DFT results

Q: What does PBEsol give for orthorhombic Mn-Fe-Co-Ni compound MnFeCo3Ni3 in Pmm2, no. 25?
A: The density is 9.142 g/cm³, the mean distance to the nearest neighbour is 2.440 Å, the lattice constant a is 3.468 Å, the lattice constant b is 3.515 Å, the lattice constant c is 6.910 Å and the mean distance from the Co site to its 12 nearest neighbours is 2.460 Å.

Task: estimate the PBE result for orthorhombic Pd-Co-Ni compound PdCo2Ni in Pmm2, no. 25.
Answer: density 9.636 g/cm³, mean distance to the nearest neighbour 2.517 Å, lattice constant a 2.616 Å, lattice constant b 4.179 Å, lattice constant c 4.460 Å and mean distance from the Pd site to its 12 nearest neighbours 2.596 Å

Q: What does PBE give for Sn3ZnSeTe3 in R3m?
A: The density is 4.638 g/cm³, the mean distance to the nearest neighbour is 2.835 Å, the lattice constant a is 4.286 Å, the lattice constant c is 59.64 Å and the mean distance from the Sn site to its 4 nearest neighbours is 3.172 Å.

Task: estimate the PBEsol result for hexagonal La-Hg compound La3Hg in P63/mmc, no. 194.
Answer: density 8.612 g/cm³, mean distance to the nearest neighbour 3.304 Å, lattice constant a 7.093 Å, lattice constant c 5.464 Å and mean distance from the Hg site to its 12 nearest neighbours 3.439 Å

Q: What does PBE give for cubic Lu-In compound LuIn3 in Pm-3m, no. 221?
A: The density is 8.763 g/cm³, the mean distance to the nearest neighbour is 3.265 Å, the lattice constant a is 4.617 Å and the mean distance from the Lu site to its 12 nearest neighbours is 3.265 Å.
Experimentally, it has a = 4.553 Å (diffraction).

Q: What does PBEsol give for cubic niobium oxide (NbO) in Pm-3m, no. 221 (+2% biaxial strain in the (001) plane)?
A: The density is 7.134 g/cm³, the mean distance to the nearest neighbour is 2.099 Å, the shortest distance from Nb to its first shell of neighbours is 2.080 Å, the longest distance from Nb to its first shell of neighbours is 2.138 Å and the strain normal to the (001) plane is -0.721 %.
As measured, unstrained NbO (cubic, Pm-3m) has a density of 7.3 g/cm³ (theoretical density).

Q: What does PBE give for orthorhombic palladium platinum silicide (PdPtSi2) in Pmc21, no. 26?
A: The density is 9.758 g/cm³, the mean distance to the nearest neighbour is 2.446 Å, the lattice constant a is 3.557 Å, the lattice constant b is 6.080 Å, the lattice constant c is 5.628 Å and the mean distance from the Pt site to its 10 nearest neighbours is 2.689 Å.

Q: What does r2SCAN give for tetragonal Ga3B2N5 in I-4m2, no. 119?
A: The density is 5.550 g/cm³, the mean distance to the nearest neighbour is 1.761 Å, the lattice constant a is 2.891 Å, the lattice constant c is 21.53 Å and the mean distance from the B site to its 4 nearest neighbours is 1.669 Å.

Q: What does PBEsol give for Ni6SbSe2 in I4mm?
A: The density is 8.538 g/cm³, the mean distance to the nearest neighbour is 2.390 Å, the lattice constant a is 3.665 Å, the lattice constant c is 18.30 Å and the mean distance from the Se site to its first shell of neighbours is 2.423 Å.

Task: estimate the r2SCAN result for hexagonal scandium gallium oxide (ScGaO3) in P63/mmc, no. 194.
Answer: density 4.873 g/cm³, mean distance to the nearest neighbour 1.972 Å, lattice constant a 3.297 Å, lattice constant c 11.77 Å and shortest distance from Ga to another atom 1.904 Å

Q: What does PBEsol give for tetragonal lanthanum bismuth vanadium oxide (LaBiV2O8) in I-4m2, no. 119?
A: The density is 5.473 g/cm³, the mean distance to the nearest neighbour is 1.833 Å, the lattice constant a is 7.369 Å, the lattice constant c is 6.457 Å and the mean distance from the Bi site to its 8 nearest neighbours is 2.454 Å.

Task: estimate the PBE result for tetragonal ordered PbS0.5Se0.5 in P-4m2, no. 115.
Answer: density 5.623 g/cm³, mean distance to the nearest neighbour 2.906 Å, lattice constant a 4.791 Å, lattice constant c 6.760 Å and mean distance from the Pb site to its 4 nearest neighbours 2.932 Å